{"compound": "Cd₄MgZnSe₅Te", "space_group": "Cm, monoclinic", "method": "DFT-HSE06", "mean nearest-neighbour (NN) distance of zinc for a coordination number of 4 [angstrom]": 2.557, "mean nearest-neighbour (NN) distance of magnesium for a coordination number of 4 [angstrom]": 2.657}
{"compound": "ZrO2", "space_group": "Pca21", "system": "-1% biaxial strain in the (010) plane", "method": "DFT-HSE06", "computed direct band gap [eV]": 5.689, "measured": "unstrained ZrO2 (monoclinic, P21/c): smallest direct gap 5.3 eV (electron energy loss spectroscopy)"}
{"compound": "SrZn₂GaSi", "space_group": "I4mm, tetragonal", "method": "DFT-PBEsol", "softest optical mode frequency at q = 0 (negative if unstable) [1/cm]": 80.66, "basal-plane resistivity due to electron-phonon scattering at room temperature [μΩ-cm]": 12.23, "phonon-induced electrical resistivity in the c direction at room temperature [μΩ-cm]": 24.96, "total EPC strength λ": 0.306, "mean free path le of conduction electrons at room temperature [nm]": 13.67}
{"compound": "Sc3TiIn4", "space_group": "I4/mmm", "method": "DFT-HSE06", "softest optical mode frequency at q = 0 (negative if unstable) [1/cm]": 79.66}
{"compound": "BaSrZnGe", "space_group": "R3m, rhombohedral", "method": "DFT-r2SCAN", "D(E) averaged from about 0.2 eV below to about 0.2 eV above EF [states/eV per atom]": 0.400, "mean carrier speed at the Fermi energy [10⁵ m/s]": 2.623}
{"compound": "RbTl₃Si₂Se₆", "space_group": "P1, triclinic", "method": "DFT-r2SCAN", "directional harmonic mean hole mass ⟨1/mh*⟩⁻¹ [m₀]": 1.194, "highest phonon frequency at q = 0 for the cell used in the calculation [1/cm]": 457.8, "mixing enthalpy with respect to P-1 Tl₂SiSe₃ and P-1 Rb₂SiSe₃ [meV/atom]": -5.738}
{"compound": "SnHgSe₂", "space_group": "R3m, rhombohedral", "method": "DD-r2SCANH", "computed bandgap energy [eV]": 0.71}
{"compound": "Sn₅Se₃Te₂", "space_group": "Immm, orthorhombic", "method": "DFT-r2SCAN", "remark": "without LO-TO splitting", "highest Γ-point phonon frequency [1/cm]": 144}
{"compound": "Ge₂Si", "space_group": "I-4m2, tetragonal", "system": "+3% shear deformation between [001] and [110]", "method": "vdW-DF-cx", "computed bandgap energy [eV]": 0.27}
{"compound": "Mo₆AlSi", "space_group": "Pm-3, cubic", "method": "DFT-r2SCAN", "D(E) averaged from about 0.2 eV below to about 0.2 eV above EF [states/eV per atom]": 0.480}
{"compound": "Ba₂Ca₂SiGeSe₈", "space_group": "Pm, monoclinic", "method": "MACE-MPA-0 (machine-learned potential)", "atomic volume [Å³ per atom]": 29.5}
{"compound": "hcp Au", "space_group": "P6₃/mmc, hexagonal", "system": "-1% [11-20] uniaxial strain", "method": "r2SCAN+D3(BJ)", "remark": "doubtful: the k-mesh, or the interpolation on it, may be too coarse", "strain energy [meV/atom]": 0.898, "σ (uniaxial, tension positive) [GPa]": -1.778}
{"compound": "W₂MoS₆", "space_group": "Cm, monoclinic", "method": "GFN1-xTB (tight binding)", "remark": "doubtful: it relaxed to a cell whose proportions differ from the given one's by over 8%", "computed bandgap energy [eV]": 1.53}
{"compound": "Rb₂CdZnF₆", "space_group": "Fm-3m, cubic", "method": "DFT-HSE06", "computed bandgap energy [eV]": 5.63}
{"compound": "CdSnPAs", "space_group": "I2₁2₁2₁, orthorhombic", "system": "(100) biaxial strain, ε∥ = +2%, ε⊥ = 0", "method": "DFT-r2SCAN", "⟨dNN⟩ [angstrom]": 2.601, "shortest center-to-vertex distance in the P coordination polyhedron [angstrom]": 2.570, "longest center-to-vertex distance in the P coordination polyhedron [angstrom]": 2.621}
{"compound": "RuCuAl₄", "space_group": "R-3m, rhombohedral", "method": "DFT (LDA)", "D(E) averaged from about 0.2 eV below to about 0.2 eV above EF [states/eV per atom]": 0.378}